Calculations on AlNi2Pt in I-4m2, No. 119 with HSE06 (remark: doubtful) yield a lowest q = 0 optical phonon frequency ν_opt (minus sign if imaginary) of -140.4 cm⁻¹.
Calculations on GaPSe4 in P-42c, No. 112 (at 1 gigapascals) with HSE06+D3 yield a ΔV/V0 of -6.635 %.
Calculations on CoHf2 in I4/mcm, No. 140 with HSE06 yield a lowest q = 0 optical phonon frequency ν_opt (minus sign if imaginary) of 73.95 cm⁻¹.
With HSE06, we obtain for CLa2Ru in Immm, No. 71 a calculated band gap of 0.00 eV.
Calculations on BeNaP in P-6m2, No. 187 with r2SCAN yield a volume of 17.3 Å³ per atom.
Calculations on TaTi2Si3C6 in P3m1 with PBEsol yield a VRH shear modulus G of 72.36 GPa, a Young's modulus E in the Hill approximation of 193.4 GPa, a c11 of 348.4 GPa, a c12 of 123.8 GPa, a c13 of 112.7 GPa and a c33 of 374.9 GPa.
Calculations on AlAsGaSb in R3m, No. 160 with PET-OMat-S (machine-learned potential) yield a lowest q = 0 optical phonon frequency ν_opt (minus sign if imaginary) of 38.82 cm⁻¹.
With PBEsol on HSE06 bands with spin–orbit coupling, we obtain for NaRhSe2 in P-3m1, No. 164 an isotropically averaged electron mobility μe at 300 K of 364.7 cm2/V·s, a μe in the basal plane at 300 K of 432.0 cm2/V·s and a mobility of electrons parallel to the c axis at T = 300 K of 230.0 cm2/V·s.
With LDA, we obtain for AsBaPt2 in I-42d, No. 122 (-3% strain along [110], no Poisson relaxation) (remark: doubtful) an elastic strain energy of 7.603 meV per atom.
Calculations on LuZr4 in I4/m, No. 87 with r2SCAN (remark: doubtful) yield a phonon resistivity ρph perpendicular to c at T = 300 K of 76.24 μΩ·cm, a phonon-limited resistivity along the c axis at 300 K of 78.53 μΩ·cm, a total EPC strength λ of 1.364 and an electron mean free path at 300 K of 1.426 nm.
With SevenNet-0 (machine-learned potential), we obtain for Hf2NiSi2 in Immm (on the lattice of Hf2PdSi2) a lowest q = 0 optical phonon frequency ν_opt (minus sign if imaginary) of 71.90 cm⁻¹.
Calculations on rock-salt SnTe in Fm-3m with r2SCAN yield a volume of 32.3 Å³ per atom. In experiments on it, the volume is 31.55 Å³/atom (diffraction).
With HSE06, we obtain for N3Sc2Ti in P-3m1, No. 164 (fixed Sc2HfN3 cell) a density of electronic states g(E) within roughly 0.2 eV on either side of the Fermi level of 0.193 states/eV per atom.
With r2SCAN+rVV10, we obtain for Co3NiRh2 in C2/m, No. 12 (uniaxial strain ∥ [001]: +2%) a magnetic moment of 1.39 μB per atom.
Calculations on AgLiO4S in I-4, No. 82 with r2SCAN yield a calculated direct gap Eg,dir of 3.785 eV.
With HSE12s, we obtain for NSnSr in P4/nmm, No. 129 a calculated band gap of 0.00 eV.